Computed values

Cu3Ge (P-6m2, #187), Cu-site Fe (Fe_Cu) (next to 12 Cu), 16.7% Fe by GGA-PBEsol => unit-cell edge length a 2.680 Å, c-axis lattice parameter 8.277 Å, ⟨d⟩ from the doped site to its 12 NNs 2.615 Å, change in cell volume per atom 0.107 %
CuPt-ordered In0.5Ga0.5P (R3m, #160), In-site Mg (Mg_In), 14.3% Mg by GGA-PBEsol => unit-cell edge length a 3.972 Å, c-axis lattice parameter 19.80 Å, ⟨d⟩ from the doped site to its 4 NNs 2.474 Å, change in cell volume per atom -0.712 %
ordered In0.5Ga0.5Sb (P3m1, #156), Ga-site Pb (Pb_Ga) (site 1 of 3), 11.1% Pb by GGA-PBEsol => unit-cell edge length a 4.511 Å, c-axis lattice parameter 21.95 Å, ⟨d⟩ from the doped site to its 4 NNs 2.952 Å, change in cell volume per atom 1.942 %
Ge3SiO8 (Cmmm), In substituting for Si, 1 in 4 by GGA-PBE => unit-cell edge length a 6.341 Å, cell parameter along the b axis 6.314 Å, c-axis lattice parameter 5.784 Å, ⟨d⟩ from the doped site to its 6 NNs 2.086 Å, change in cell volume per atom 3.831 %
ordered Hf0.5Ti0.5Ge0.5Si1.5 (C2, #5) by GGA-PBEsol => unit-cell edge length a 4.942 Å, cell parameter along the b axis 8.461 Å, c-axis lattice parameter 5.018 Å, density ρ 6.970 g cm⁻³, mean nearest-neighbour distance 2.593 Å, conventional unit-cell parameter β 119.5 °
Ga5AlAs4Sb2 (P1, #1), Ga-site Cd (Cd_Ga) (site 3 of 5), 1 in 10 by r²SCAN => unit-cell edge length a 4.085 Å, cell parameter along the b axis 7.227 Å, c-axis lattice parameter 11.03 Å, ⟨d⟩ from the doped site to its 4 NNs 2.640 Å, change in cell volume per atom 1.317 %
Sn2WCrS8 (Pmm2) by rev-vdW-DF2 => unit-cell edge length a 3.167 Å, cell parameter along the b axis 9.406 Å, c-axis lattice parameter 8.087 Å, density ρ 5.029 g cm⁻³, mean nearest-neighbour distance 2.306 Å, mean interlayer spacing ⟨d⟩ 8.087 Å
WMoS4 (P-3m1), Cr substituting for Mo, 1 in 8 by PBE+D3(BJ) (remark: doubtful) => unit-cell edge length a 3.145 Å, c-axis lattice parameter 24.20 Å, ⟨d⟩ from the doped site to its 6 NNs 2.322 Å, change in cell volume per atom -0.552 %
SiC (P3m1, #156) by GGA-PBEsol => unit-cell edge length a 3.080 Å, c-axis lattice parameter 12.60 Å
chalcopyrite CuInSe2 (I-42d), Zn substituting for In, 1 in 8 by r²SCAN => unit-cell edge length a 5.758 Å, c-axis lattice parameter 11.66 Å, ⟨d⟩ from the doped site to its 4 NNs 2.474 Å, change in cell volume per atom -1.750 %
Mg2CdZn3O6 (P3m1) by GGA-PBE => unit-cell edge length a 3.337 Å, c-axis lattice parameter 16.16 Å
ordered Mg0.5Cd0.5SnO3 (R3, #146), Sn-site vanadium (site 1 of 2), 1 in 8 by GGA-PBEsol => unit-cell edge length a 5.365 Å, c-axis lattice parameter 14.39 Å, ⟨d⟩ from the doped site to its 6 NNs 1.963 Å, change in cell volume per atom -1.481 %
NbWS2Te2 (P-6m2, #187), W-site Fe (Fe_W), 1 in 4 by rev-vdW-DF2 => unit-cell edge length a 3.410 Å, c-axis lattice parameter 12.77 Å, ⟨d⟩ from the doped site to its 6 NNs 2.625 Å, change in cell volume per atom -2.321 %
α-SrSi2, Si-site Bi (Bi_Si), 1 in 16 by GGA-PBEsol => unit-cell edge length a 6.584 Å, ⟨d⟩ from the doped site to its 3 NNs 2.752 Å, change in cell volume per atom 4.426 %
zinc-blende MgSe (F-43m), As substituting for Se, 1 in 16 by GGA-PBEsol => unit-cell edge length a 5.945 Å, ⟨d⟩ from the doped site to its 4 NNs 2.602 Å, change in cell volume per atom 0.463 %
Zr3Si3N8 (R3, #146), N-site Ge (Ge_N) (next to 3 Zr), 1 in 16 by r²SCAN => unit-cell edge length a 9.465 Å, c-axis lattice parameter 6.711 Å, ⟨d⟩ from the doped site to its 3 NNs 2.379 Å, change in cell volume per atom 4.772 %
AgAl4 (P-6m2, #187) by GGA-PBEsol => unit-cell edge length a 2.883 Å, c-axis lattice parameter 22.68 Å
PtNiCu6 (P4/mmm, #123) by GGA-PBEsol => unit-cell edge length a 3.620 Å, c-axis lattice parameter 7.153 Å
NbSiC2 (P3m1, #156) by GGA-PBE => unit-cell edge length a 3.220 Å, c-axis lattice parameter 11.02 Å
ordered Cd0.75Zn0.25Te (P-43m, #215) by GGA-PBEsol => unit-cell edge length a 6.385 Å, density ρ 5.824 g cm⁻³, mean nearest-neighbour distance 2.708 Å, Te–neighbour distance averaged over the 4 closest atoms 2.766 Å
Nb3HfO8 (Immm, #71) by r²SCAN => unit-cell edge length a 6.917 Å, cell parameter along the b axis 6.924 Å, c-axis lattice parameter 12.06 Å
Ca2CuAl7 (Cmm2, #35) by GGA-PBEsol => unit-cell edge length a 5.866 Å, cell parameter along the b axis 17.55 Å, c-axis lattice parameter 11.36 Å
Cs2O (R-3m, #166) by GGA-PBE => unit-cell edge length a 4.264 Å, c-axis lattice parameter 22.42 Å; vs experiment: a = 4.256, c = 18.99 Å (X-ray powder diffraction)
TiVO4 (P1, #1) by GGA-PBEsol => unit-cell edge length a 4.558 Å, cell parameter along the b axis 5.394 Å, c-axis lattice parameter 5.412 Å
TaSiC2 (P3m1, #156) by r²SCAN => unit-cell edge length a 3.224 Å, c-axis lattice parameter 10.89 Å
VCr (Pm-3m), Ni substituting for Cr, 1 in 16 by GGA-PBEsol => unit-cell edge length a 2.876 Å, ⟨d⟩ from the doped site to its 8 NNs 2.513 Å, change in cell volume per atom -0.139 %
TlBiS2 (R-3m, #166) by GGA-PBE => unit-cell edge length a 4.156 Å, c-axis lattice parameter 22.33 Å, density ρ 7.120 g cm⁻³, mean nearest-neighbour distance 2.956 Å, minimum distance between any two atoms 2.866 Å; vs experiment: a = 4.15 Å (rhombohedral)
TaTiCN (P4/mmm, #123), Ti-site Hf (Hf_Ti), 1 in 8 by GGA-PBE => unit-cell edge length a 3.107 Å, c-axis lattice parameter 4.394 Å, ⟨d⟩ from the doped site to its 6 NNs 2.234 Å, change in cell volume per atom 1.330 %
rocksalt NaF (Fm-3m, #225) by GGA-PBE => unit-cell edge length a 4.701 Å, density ρ 2.684 g cm⁻³, mean nearest-neighbour distance 2.351 Å, Na–neighbour distance averaged over the 6 closest atoms 2.351 Å; vs experiment: a = 4.629 Å (rock salt), density 2.79 g/cm³ (villiaumite, cubic)
zinc-blende GaP (F-43m) by GGA-PBE => unit-cell edge length a 5.504 Å, density ρ 4.012 g cm⁻³, mean nearest-neighbour distance 2.383 Å, Ga–neighbour distance averaged over the 4 closest atoms 2.383 Å; vs experiment: a = 5.46 Å, density 4.138 g/cm³ (zinc blende)
In6As5Sb (Pm, #6) by GGA-PBE => unit-cell edge length a 7.670 Å, cell parameter along the b axis 4.429 Å, c-axis lattice parameter 10.85 Å, conventional unit-cell parameter β 90.06 °
Mo3TlTe3 (P6_3/m, #176) by GGA-PBE => unit-cell edge length a 9.745 Å, c-axis lattice parameter 4.609 Å; vs experiment: a = 9.44, c = 4.59 Å